First-principles data

Q: What does PBE give for α-dicobalt silicide?
A: The atomic volume is 10.6 Å³ per atom.
In experiments on it, the volume is 10.89 Å³/atom (diffraction).

Q: What does PBE give for V₂NbN₃ in P-62m?
A: The atomic volume is 10.2 Å³ per atom.

Task: estimate the PET-OMAD-S (machine-learned potential) result for Ti2TaRu3 in Cmmm.
Answer: atomic volume 14.6 Å³ per atom

Task: estimate the PBEsol result for Hf₂ZrC₃ in Immm.
Answer: atomic volume 12.4 Å³ per atom

Task: estimate the PBEsol result for Ti6BSi2 in P-62m.
Answer: atomic volume 14.3 Å³ per atom
Measurements on it find a volume of 14.86 Å³/atom (diffraction).

Task: estimate the PET-MAD-S 1.6 (machine-learned potential) result for Al3GaF12 in Im-3m.
Answer: atomic volume 12.1 Å³ per atom

Q: What does LDA give for RbKTiCl₆ in F-43m?
A: The atomic volume is 24.0 Å³ per atom.

Q: What does PBEsol give for Ti₂SiGe in C2/m?
A: The atomic volume is 14.9 Å³ per atom.

Task: estimate the PBEsol result for NiCuAl in I4mm.
Answer: atomic volume 11.7 Å³ per atom

Task: estimate the PBE+D3(BJ) result for MoReS₄ in Cm.
Answer: atomic volume 17.0 Å³ per atom

Q: What does LDA give for Pd4TeSe7 in R3?
A: The atomic volume is 19.4 Å³ per atom.

Task: estimate the PBE+D3(BJ) result for InGaSSe in P-6m2.
Answer: atomic volume 25.3 Å³ per atom